- MgCdO2 [R-3m], +0.8% biaxial strain in the (0001) plane: r2SCAN length of lattice vector a 3.165 Å, c-axis lattice parameter 15.67 Å, density ρ 6.182 g cm⁻³, mean distance to the closest neighbouring atom 2.201 Å, d_min(Cd–first shell) 2.349 Å, d_max from Cd to its first coordination shell 2.349 Å
- CuBiS2 [Pnma]: r2SCAN length of lattice vector a 6.221 Å, unit-cell parameter b 3.913 Å, c-axis lattice parameter 14.46 Å, density ρ 6.354 g cm⁻³, mean distance to the closest neighbouring atom 2.367 Å, d_min(Bi–first shell) 2.568 Å; vs measured: a = 6.134, b = 3.911, c = 14.548 Å (diffraction, on the paper's own axes), density = 6.38 g/cm³ (emplectite, 298 K)